Calculated properties

PbGeSi₁₄ (space group P4̄2m); DFT (LDA); energy of formation 0.08 eV/atom
PbCaTi₂O₆ (space group I4̄2m); DFT-PBE; lowest optical phonon at the zone centre (negative if imaginary) -162.5 cm⁻¹
Mg2PBr (space group R3m); SevenNet-0+D3(BJ) (machine-learned potential); lowest optical phonon at the zone centre (negative if imaginary) 42.40 cm⁻¹
Ba₂ZrSnO₆ (space group P4/mmm), +2.4% biaxial strain parallel to (001); HSE06@PBE; calculated smallest direct gap 3.734 eV; vs lab value: unstrained BaZr0.5Sn0.5O3 (alloy, Pm-3m): band gap = 4.2 eV (UV-vis diffuse reflectance at room temperature)
WRuO₄ (space group P6̄m2); DFT-PBE; net moment 0.13 μB/atom
WTaS2Se2 (space group P-6m2); PBE+D3(BJ); volume 19.3 Å³/atom
Ti₂RhAl (space group P4/mmm); LAK; density of states within about 0.2 eV of the Fermi level 0.935 states/eV per atom; mean Fermi velocity 3.491 10⁵ m/s
La₃Y₃TaNbO₁₄ (space group P1), -1.6% biaxial strain parallel to (001); DFT-PBEsol; longest distance from O to its first shell of neighbours 2.436 Å; strain normal to the (001) plane 1.000 %
CdSnSe2 (space group P4mm); SevenNet-0 (machine-learned potential) (remark: doubtful: it includes the strain energy of another functional's geometry); energy of formation -0.32 eV/atom
ordered MoS₁.₅Se₀.₅ (space group P3m1), -0.5% [112̄0] uniaxial strain; HSE06@PBE; calculated band gap 1.17 eV; vs lab value: MoS1.5Se0.5 (alloy, P63/mmc): optical gap = 1.79 eV (1 layer, photoluminescence)
ZnHgSSe (space group Pmm2); DFT-r2SCAN; longest distance from Zn to its first shell of neighbours 2.457 Å
Nb₂AlCN₂ (space group I4mm); DFT-r2SCAN; density of states within about 0.2 eV of the Fermi level 0.267 states/eV per atom
TaMo₅N₆ (space group Cm); PW91; density of states within about 0.4 eV of the Fermi level 0.517 states/eV per atom
Ca2Co2O5 (space group Pbam); DFT-r2SCAN; energy of formation -2.08 eV/atom
plumbous bromide (space group Cmce); LAK; calculated band gap 3.06 eV; vs lab value: PbBr2 (Pnma): optical gap = 3.97 eV (8 K, polarized reflectance)
EuCdZnP₂ (space group P3m1), +3% biaxial strain parallel to (112̄0); DFT-r2SCAN; net moment 1.40 μB/atom
TiNiSi2 (space group P4/mmm); SevenNet-l3i5 (machine-learned potential); volume 12.9 Å³/atom
W2Ta (space group P-3m1); DFT-PBE; density of states within about 0.2 eV of the Fermi level 0.450 states/eV per atom; mean Fermi velocity 7.145 10⁵ m/s
Ge₂Au₂Te₅ (space group P3̄m1); DFT (LDA); energy of formation -0.09 eV/atom
ordered Sn₀.₂Ge₀.₈S (space group R3m); PET-OMat-S (machine-learned potential) (remark: without LO-TO splitting); top optical phonon 281 cm-1
CaC2-type lutetium dicarbide (space group I4/mmm); optB88-vdW (remark: without LO-TO splitting); top optical phonon 1633 cm-1
copper(II) sulphide (space group P4₂/mmc); SevenNet-0 (machine-learned potential); energy of formation -0.10 eV/atom; vs lab value: CuS (hexagonal, P63/mmc): formation enthalpy = -53 kJ/mol
BaSb₂ (space group Pa3̄); PET-OMat-S (machine-learned potential); volume 47.6 Å³/atom; vs lab value: BaSb2 (P21/m): volume = 35.13 Å³/atom (diffraction)
ordered Si₀.₅Ge₀.₂Sn₀.₃ (space group R3m), at 6 GPa; DFT (LDA); volume 21.9 Å³/atom
TiNbMo₂ (space group Imm2), -2.25% biaxial strain parallel to (001); SevenNet-0 (machine-learned potential); volume 16.4 Å³/atom
α-caustic soda; DFT-PBE (remark: doubtful); hole mass (harmonic mean over directions) 1.483 m_e
Ca₄PBiO (space group I4mm), +1% biaxial strain parallel to (100); DFT-PBE; lattice constant c 16.50 Å; density 3.928 g/cm³; mean distance to the nearest neighbour 2.611 Å; shortest distance from P to its first shell of neighbours 2.904 Å; longest distance from P to its first shell of neighbours 3.716 Å; strain normal to the (100) plane -0.519 %
CsCu₃S₂ (space group P3̄m1), -4.5% [11̄00] uniaxial strain; DFT-PBE; lowest optical phonon at the zone centre (negative if imaginary) 49.96 cm⁻¹; mean electronic relative permittivity 4.832; long-wavelength refractive index (mean over directions) 2.198
MgSc (space group Pm3̄m); rev-vdW-DF2; volume 22.8 Å³/atom
SbGa₃P₄ (space group R3m); LAK; density of states within about 0.2 eV of the Fermi level 0.275 states/eV per atom
ZnGa2Se4 (space group I-4), on the lattice of ZnIn2Se4; HSE06@PBE; calculated band gap 1.76 eV; vs lab value: unstrained ZnGa2Se4 (defect chalcopyrite, I-4): band gap = 2.2 eV (298 K, approximate)
ordered Al₀.₅Ga₀.₅N (space group P3m1); PET-MAD-S 1.6 (machine-learned potential); elastic constant C44 102.7 GPa; Poisson's ratio (Hill average) 0.248; Vickers hardness (empirical estimate) 17.80 GPa; longitudinal speed of sound in a polycrystal 8.611 km/s; transverse speed of sound in a polycrystal 4.982 km/s; elastic Debye temperature 742.5 K